hexagonal Ga$_{2}$Sn$_{2}$GeO$_{3}$N$_{4}$ (space group P6$_{3}$/mmc, #194) was studied in r2SCAN meta-GGA, where its volume equals 11.5 Å³ per atom.

Within r2SCAN meta-GGA, triclinic Mg$_{2}$Ti$_{2}$XeF$_{14}$ (space group P$\bar{1}$, #2) is found to have a volume of 15.2 Å³ per atom.

hexagonal Mg$_{2}$NiO$_{3}$ (space group P6$_{3}$/mmc, #194) was studied in r2SCAN+U, where its volume equals 9.3 Å³ per atom.

tetragonal Y$_{4}$Sb$_{3}$Te$_{3}$ (space group P4mm, #99) was studied in r2SCAN+rVV10, where its volume equals 29.5 Å³ per atom.

rhombohedral Ho$_{6}$WO$_{12}$ (space group R$\bar{3}$, #148) was studied in r2SCAN meta-GGA, where its volume equals 13.2 Å³ per atom. Experiment gives it a volume of 13.48 Å³/atom (diffraction).

monoclinic Ge$_{3}$Te$_{5}$S (space group Cc, #9) was studied in r2SCAN meta-GGA, where its volume equals 36.6 Å³ per atom.

trigonal LiSiS (space group P$\bar{3}$m1, #164) was studied in r2SCAN meta-GGA, where its volume equals 18.7 Å³ per atom.

Within r2SCAN meta-GGA, tetragonal LaCoN$_{2}$ (space group I$\bar{4}$2d, #122) is found to have a volume of 13.2 Å³ per atom.

Within HSE06 hybrid DFT, LiZrPtIn (space group F-43m) is found to have a volume of 17.1 Å³ per atom.

Within r2SCAN+rVV10, tetragonal CsBa$_{2}$Bi$_{4}$O$_{12}$ (space group P4/mmm, #123) is found to have a volume of 16.1 Å³ per atom.

trigonal Mg$_{2}$Zr$_{7}$N$_{9}$ (space group P$\bar{3}$m1, #164) was studied in r2SCAN meta-GGA, where its volume equals 11.8 Å³ per atom.

monoclinic Tl$_{2}$In$_{10}$SnGe$_{2}$Te$_{19}$ (space group C2, #5) was studied in r2SCAN+rVV10, where its volume equals 35.4 Å³ per atom.

Within r2SCAN+U, monoclinic AcVO$_{4}$ (space group P2$_{1}$/c, #14) is found to have a volume of 14.9 Å³ per atom.

Within HSE06 hybrid DFT, Cu4ZrSe4 (space group R3m) is found to have a volume of 21.8 Å³ per atom.

Within r2SCAN meta-GGA, orthorhombic HoVB$_{4}$ (space group Cmmm, #65) is found to have a volume of 9.9 Å³ per atom.

Within r2SCAN+rVV10, B4O3N2 (space group Fmm2) is found to have a volume of 9.6 Å³ per atom.

Within r2SCAN meta-GGA, rhombohedral CsKSb (space group R$\bar{3}$m, #166) is found to have a volume of 46.4 Å³ per atom.

Within r2SCAN meta-GGA, EuCuIn4 (space group Cmcm) is found to have a volume of 23.5 Å³ per atom. In experiments on EuCuIn4 (Cmcm), the volume is 23.38 Å³/atom (diffraction).

orthorhombic Cs$_{3}$MoO$_{4}$ (space group Pnma, #62) was studied in r2SCAN+U, where its volume equals 24.1 Å³ per atom.

triclinic ZrTiNb$_{2}$O$_{6}$N$_{2}$ (space group P$\bar{1}$, #2) was studied in r2SCAN meta-GGA, where its volume equals 10.8 Å³ per atom.

Within r2SCAN+rVV10, monoclinic AgInTeSe (space group Cc, #9) is found to have a volume of 30.4 Å³ per atom.

Sc2ZrNbN4 (space group P4/mmm) was studied in r2SCAN meta-GGA, where its volume equals 11.3 Å³ per atom.

tetragonal BeAl$_{2}$CSe$_{2}$ (space group I$\bar{4}$m2, #119) was studied in r2SCAN meta-GGA, where its volume equals 16.6 Å³ per atom.

Within r2SCAN meta-GGA, monoclinic MgTi$_{2}$O$_{5}$ (space group C2/c, #15) is found to have a volume of 10.5 Å³ per atom. When MgTi2O5 (Cmcm) is measured, the volume is 11.37 Å³/atom (diffraction).

Within r2SCAN+U, orthorhombic LaCuO$_{3}$ (space group Cmcm, #63) (no spin) is found to have a volume of 14.9 Å³ per atom. In the lab, LaCuO3 (P4/mmm) shows a volume of 11.59 Å³/atom (diffraction).

Within r2SCAN+rVV10, orthorhombic CsSmHgTe$_{3}$ (space group Cmcm, #63) is found to have a volume of 37.5 Å³ per atom.

Mg2CdAs2 (space group P3m1) was studied in r2SCAN+rVV10, where its volume equals 21.5 Å³ per atom.

cubic Tl$_{2}$Si$_{2}$O$_{5}$ (space group Fm$\bar{3}$m, #225) was studied in r2SCAN meta-GGA, where its volume equals 20.8 Å³ per atom.

Within HSEsol, monoclinic Ir$_{2}$Si$_{3}$S (space group P2$_{1}$, #4) is found to have a volume of 15.0 Å³ per atom.

rhombohedral AgNbO$_{3}$ (space group R3c, #161) was studied in r2SCAN meta-GGA, where its volume equals 12.3 Å³ per atom. Experiment gives AgNbO3 (Pbcm) a volume of 12.15 Å³/atom (292 K, diffraction).

Within r2SCAN meta-GGA, orthorhombic Ta$_{3}$VO$_{8}$ (space group Cmmm, #65) is found to have a volume of 11.5 Å³ per atom.

tetragonal VS$_{2}$ (space group I4/m, #87) was studied in r2SCAN meta-GGA, where its volume equals 20.1 Å³ per atom.